crystal; space group; system; functional; remark; result; expt.
hexagonal GaS; -; Ru-on-S substitution, 1/16 substitution; DFT-HSE06; doubtful: the run may have ended in a false, metastable or unconverged electronic or spin state; "computed widest gap near the Fermi level 0.433 eV; computed gap between filled and empty levels 0.000 eV"; undoped GaS (2H beta layered hexagonal, P63/mmc): band gap = 2.58 eV (300 K, optical absorption)
Co3W; I4/mmm, No. 139; -; DFT-r2SCAN; -; magnetic moment 0.4 μB/atom; -
Sn3Pd4Mg2; -; slab model of the (001) surface, thickness ≈ 9 Å, indexed as {0001} in the underlying hexagonal cell; DFT-r2SCAN; -; density of states within about 0.2 eV of the Fermi level 0.627 states/eV per atom; -
Hg2CdS3; Imm2, No. 44; (100) surface plane, thickness t = 12.4 Å; HISS; -; computed smallest direct gap 1.929 eV; -
InAgSSe; I212121, No. 24; Hg-on-In substitution, 1/8 substitution; DFT-HSE06; -; "computed widest gap near the Fermi level 1.097 eV; computed gap between filled and empty levels 0.000 eV"; -
RhBaO6I; P312, No. 149; (11-20) surface plane, thickness t = 10.5 Å; DFT-r2SCAN; -; surface energy 1.0 J/m2; -
In3Sc2Sr; P4/mmm, No. 123; neutral Sc antisite on the Sr site, cell size N_atoms = 24; DFT-PBEsol; -; density of states within about 0.4 eV of the Fermi level 0.754 states/eV per atom; -
CoSn4; I41/acd; (001) surface, 11.5 Å film; DFT-PBEsol; -; surface energy 0.6 J/m2; -
SnTi3; Pm-3m, No. 221; -; DFT (LDA); -; density of states within about 0.4 eV of the Fermi level 1.546 states/eV per atom; -
W2HfO8; P-3m1, No. 164; Ta-on-W substitution, 1/6 substitution; DFT-HSE06; doubtful: it includes the strain energy of another functional's geometry; substitution energy 0.4 eV; -
Pd5S2; C2/c, No. 15; -; DFT-r2SCAN; -; density of states within about 0.4 eV of the Fermi level 0.564 states/eV per atom; -
Sb4Te3; R-3m; Mn substituting for Sb (site 4 of 4), 12.5% Mn; DFT (LDA); doubtful: the moment doesn't fit the electron count, so bands are partly filled on this k-mesh; "net spin moment of the cell 4.386 μB; largest spin moment on one atom 3.843 μB"; -